Simulation summary

* zincblende aluminum arsenide (F-43m, no. 216): PBE static dielectric constant 11.6; vs observed: static permittivity = 10.06 (zincblende)
* hcp iridium: PBE volume 14.5 Å³ per atom; vs observed: Ir (Fm-3m): volume = 14.15 Å³/atom (diffraction)
* trigonal W3TiS6Se2 (P3m1, no. 156): LDA density of states within about 0.4 eV of the Fermi level 0.169 states/eV per atom
* rhombohedral bismuth ferrite (R3m, no. 160), at 12 gigapascals: PBEsol magnetic moment 0.53 μB per atom; vs observed: BiFeO3 (perovskite): saturation moment per atom = 0.01 μB (in a saturating field, 5 K, weak ferromagnetism of canted antiferromagnet, epitaxial film, SQUID magnetometry)
* orthorhombic ordered Zr0.5Ti0.5Si (Pmn21, no. 31), (001) biaxial strain, ε = -1.2%: PBE density of states within about 0.2 eV of the Fermi level 0.300 states/eV per atom, energy relative to the unstrained cell 5.279 meV/atom, mean in-plane stress, positive in tension -3.922 GPa
* monoclinic germanium dioxide (C2/c, no. 15): MACE-MPA-0+D3(BJ) (machine-learned potential) formation energy -1.80 eV per atom; vs observed: GeO2 (phase not stated): formation enthalpy = -538 kJ/mol (298 K)
* rhombohedral ordered GaP0.25As0.75 (R3m, no. 160), +1% biaxial (0001) strain at constant perpendicular cell length: PBE0 computed smallest direct gap 1.688 eV; vs observed: GaP0.25As0.75 (alloy, F-43m): band gap = 1.72 eV (film, photoluminescence)
* orthorhombic La2TiO5, under uniaxial strain of -1% in the [100] direction: PET-OMat-S (machine-learned potential) volume 15.6 Å³ per atom; vs observed: unstrained La2TiO5 (Pnma): volume = 15.47 Å³/atom (diffraction)
* tetragonal Sr2TiSnO6 (P4/mmm, no. 123): SevenNet-0 (machine-learned potential) volume 13.1 Å³ per atom
* cubic titanium dioxide (Fd-3m, no. 227): PBEsol lowest optical phonon at the zone centre (negative if imaginary) 33.68 cm⁻¹, mean electronic relative permittivity 3.207, long-wavelength refractive index (mean over directions) 1.791, birefringence (extraordinary less ordinary index) 0.000; vs observed: TiO2 (anatase, I41/amd): refractive index = 2.5; TiO2 (rutile, P42/mnm): electronic permittivity = 7 (single crystal, direction not clearly stated), size of the birefringence = 0.287 (visible)
* orthorhombic Ta3As5 (Pmmm, no. 47), at 4 gigapascals: r2SCAN lattice constant a 3.239 Å, lattice constant b 4.435 Å, lattice constant c 9.255 Å, density 11.46 g/cm³, mean distance to the nearest neighbour 2.704 Å, shortest distance from Ta to its first shell of neighbours 2.628 Å
* Ge2SiN4 (I-42d), -2.25% biaxial strain in the (100) plane: HSE06@PBE computed smallest direct gap 4.309 eV
* Zr2MoN3 (I4/mmm): r2SCAN density of states within about 0.4 eV of the Fermi level 0.418 states/eV per atom
* orthorhombic Ce2CoAgIn (Pmc21, no. 26), (100) biaxial strain, ε = +1%: MACE-MPA-0 (machine-learned potential) volume 23.1 Å³ per atom
* monoclinic Cu2InAlO4 (C2/m, no. 12), under uniaxial strain of -0.5% in the [100] direction: PBE (remark: doubtful) hole mass (harmonic mean over directions) 3.012 m_e
* orthorhombic ZrPtSi (Pnma, no. 62), (001) biaxial strain, ε = -1.5%: PBEsol volume 15.8 Å³ per atom; vs observed: unstrained ZrPtSi (Pnma): volume = 16.17 Å³/atom (295 K, diffraction)
* rhombohedral ordered Sn0.5Ge0.125Si0.375 (R3m, no. 160), (0001) biaxial strain, ε = -1%: PBEsol strain normal to the (0001) plane 0.699 %
* ScFeCl6, isolated sheet, isotropic in-plane strain of +2%: PW91 (remark: doubtful) hole mass (harmonic mean over directions) 4.631 m_e
* monoclinic PtPdGeSi (Pm, no. 6): LDA formation energy -0.60 eV per atom
* PbSrZrSnO6 (P4/mmm): vdW-DF-C09 hole mass (harmonic mean over directions) 1.458 m_e
* Ba3Ti2SnO9 (Cmmm), -2.4% uniaxial strain along [100]: PBE volume 13.3 Å³ per atom
* rhombohedral Si2CSn (R3m, no. 160): rev-vdW-DF2 density of states within about 0.2 eV of the Fermi level 0.294 states/eV per atom, mean Fermi velocity 9.191 10⁵ m/s
* tetragonal SnCuO2 (P4mm, no. 99): PBE+D3(BJ) volume 15.6 Å³ per atom
* tetragonal ZrSi4GeN8 (I-4, no. 82), (001) biaxial strain, ε = -0.8%: GFN1-xTB (tight binding) (remark: doubtful) hole mass (harmonic mean over directions) 8.674 m_e
* Sr3MgNb2O9 (P-3m1), +0.5% uniaxial strain along [11-20]: PBE computed band gap 2.79 eV
* Eu2AlSi (C2/c): PBE+U largest spin moment on one atom 6.740 μB
* copper(I) bromide, isolated sheet: r2SCAN electron affinity 3.43 eV
* tetragonal hafnium oxide, at 8 gigapascals: HSE06 computed smallest direct gap 6.366 eV; vs observed: HfO2 (phase not stated) at ambient pressure: smallest direct gap = 5.9 eV
* trigonal CrTiNbN3 (P-3m1, no. 164), ordering with P-3m1 symmetry, 0% of pairs unlike: MS2 (remark: doubtful: it includes the strain energy of another functional's geometry) formation energy -1.12 eV per atom
* CuGaS2 (P63/mmc): MACE-MPA-0 (machine-learned potential) elastic constant C44 7.68 GPa, Poisson's ratio (Hill average) 0.364
* tetragonal Pb2AlTaO6 (P4/mmm, no. 123): HSE06@PBE computed band gap 2.90 eV
* TlSe (F-43m): PBE formation energy -0.18 eV per atom; vs observed: TlSe (I4/mcm): formation enthalpy = -14.65 kcal/mol, or -0.3176 eV/atom (298 K)